tetragonal Li2HgSiO4 [I-42m, no. 121] / DD-r2SCANH with spin-orbit coupling / excess of the least direct gap over the band gap by DD-r2SCANH 1.08 eV
rhombohedral Bi2TeSe2 [R3m, no. 160] / HSE06+D3 / volume 29 Å³/atom; vs observed: Bi2TeSe2 (R-3m): volume = 29.43 Å³/atom (diffraction)
tetragonal Mg3Ag6Zn [P4mm, no. 99] / r²SCAN / net magnetic moment 0.0 μB/atom
AuGaTeS [Cc] / r2SCAN+rVV10 / lattice thermal conductivity along a at 300 K by the Boltzmann equation in r2SCAN 0.93 W/(m K) / lattice thermal conductivity along b at 300 K by the Boltzmann equation in r2SCAN 0.45 W/(m K) / lattice thermal conductivity along c at 300 K by the Boltzmann equation in r2SCAN 1.10 W/(m K) / free path beyond which half of the heat is carried at 300 K by the Boltzmann equation in r2SCAN 5.3 nm / mean lattice thermal conductivity with one isotope of each element at 300 K by the Boltzmann equation in r2SCAN 0.73 W/(m K) / share of the heat-carrying phonons' scattering that is by four-phonon collisions at 300 K by the Boltzmann equation in r2SCAN 35.4 %
orthorhombic YMn2PN [Cmcm, no. 63] / r2SCAN+DMFT at 600 K with a fixed double counting, paramagnetic, with an assumed rate for phonons / paramagnet's resistivity at 600 K by DMFT 181 μΩ cm
pyrochlore Y2Ge2O7 [Fd-3m] / an optimally tuned hybrid with spin-orbit coupling / calculated band gap 6.0 eV
Cs2HgAlBr6 [Fm-3m], (211) surface / r2SCAN+rVV10 / work function 4.9 eV
niobium indium carbide MAX phase / isotropic Eliashberg theory in r2SCAN / superconducting temperature by isotropic Eliashberg theory in r2SCAN 0.3 K; vs observed: superconducting temperature = 7.5 K
tetragonal Ga4SnSb2Te [I-42m, no. 121] / HSE06 with spin-orbit coupling where it matters, at 300 K / density-of-states mass of the electrons in HSE06 0.04 mₑ
tetragonal Li2HfP2 [P-4m2, no. 115] / r2SCAN+rVV10 / density 4.32 g/cm³ / energy above competing phases 263 meV/atom / cohesive energy 4.20 eV/atom
cubic RhSbSe [P2_13, no. 198], (211) facet / r2SCAN+rVV10 (remark: may be polar) / surface energy 1.5 J/m2
monoclinic terbium(III) phosphate [P2_1/c, no. 14], (011) facet / r²SCAN / surface energy 0.7 J/m2
orthorhombic Zr3GeSi [Cmmm, no. 65] / r2SCAN+rVV10 / shear modulus 92 GPa / Young's modulus 224 GPa
trigonal Bi4InTe7 [P-3m1, no. 164] / r2SCAN+rVV10 / calculated band gap 0.0 eV
monoclinic AgCdAlTe3 [Cm, no. 8] / DD-RSH-CAM with spin-orbit coupling / calculated excess of the least direct gap over the band gap by DD-RSH-CAM 0.00 eV
Hf5TiC6 [C2/m] / r²SCAN / calculated band gap 0.0 eV
orthorhombic AgMg2GaS4 [Pmn2_1, no. 31] / r2SCAN+rVV10 / net magnetic moment 0.0 μB/atom
rhombohedral stannum indium sulfide [R3m, no. 160], temperature: 600, carriers: holes, doping: 19 / phonons at Γ and the response to a field (r2SCAN+rVV10) / static permittivity, as AMSET was given it 12.4 / polar phonon's effective energy 36 meV
Zn2SbI [I-42d] / strained cells' levels (r2SCAN, without spin-orbit coupling) / electrons' deformation potential 5.1 eV
trigonal lithium zirconium nitride [P-3m1, no. 164] / HSE06 / calculated band gap 2.8 eV
Ga2TeS2 [I41md] / r²SCAN / electronic permittivity 5.84 / lowest optical vibration at Γ 53 cm⁻¹ / highest vibration at Γ, with the longitudinal shift 384 cm⁻¹ / mean frequency of the polar vibrations 130 cm⁻¹
monoclinic CuMnInSe3 [Cm, no. 8] / r2SCAN+rVV10 with independent particles and HSE06's gap, where absorption reaches 1 per μm / photon energy at which absorption reaches 1 per μm 1.45 eV
hexagonal CoAuO2 [P6_3/mmc, no. 194], (10-10) facet, NSP calculation / r²SCAN / surface energy 1.3 J/m2
1T-TiS2 [P-3m1] / r2SCAN+rVV10 / shear modulus 31 GPa / Young's modulus 74 GPa
K4Si23 [Pm-3n], (111) surface / r²SCAN / surface energy 0.7 J/m2
orthorhombic MnFeB2 [Pmc2_1, no. 26] / r²SCAN / formation energy -0.4 eV/atom
trigonal CuNiS2 [P3m1, no. 156] / r2SCAN+rVV10 / density 5.08 g/cm³ / energy above competing phases 82 meV/atom / cohesive energy 4.12 eV/atom / states at Fermi level 0.55 per eV per atom
orthorhombic Ni5VO4(BO3)2 [Pmc2_1, no. 26] / r2SCAN+U / calculated band gap 0.0 eV
cubic aluminium antimonide [F-43m, no. 216] / Boltzmann equation in r2SCAN+rVV10 / share of the lattice thermal conductivity that is tunnelling between modes at 300 K by the Boltzmann equation in r2SCAN 1.00 % / ratio of the best direction's lattice thermal conductivity to the worst's at 300 K by the Boltzmann equation in r2SCAN 1.00 / lattice thermal conductivity in its worst direction at 300 K by the Boltzmann equation in r2SCAN 56.30 W/(m K) / mean width of the phonons, as a share of their frequency, at 300 K by the Boltzmann equation in r2SCAN 0.20 % / mean lattice thermal conductivity at 300 K by the Boltzmann equation in r2SCAN 56.30 W/(m K); vs observed: thermal conductivity = 0.57 W/(cm K) (300 K, lattice part)
orthorhombic Na2CuP [Cmcm, no. 63] / DD-r2SCANH with spin-orbit coupling / calculated band gap 1.4 eV
CsCl-type PdBe, (110) facet / r²SCAN / work function 5.1 eV
monoclinic AgGaSeS [Cc, no. 9] / r2SCAN+rVV10 / net magnetic moment 0.0 μB/atom